1. perovskite KMgF3 in Pm-3m, +0.8% biaxial strain in the (001) plane: r2SCAN+rVV10 cell volume per atom 12.5 Å³ per atom; vs experiment: unstrained KMgF3 (Pm-3m): volume 12.67 Å³/atom (diffraction)
2. B1 ZnO, at 3 GPa: DFT-PBEsol me* 0.19 m₀; vs experiment: ZnO (wurtzite, P63mc) at ambient pressure: electron mass 0.24 m_e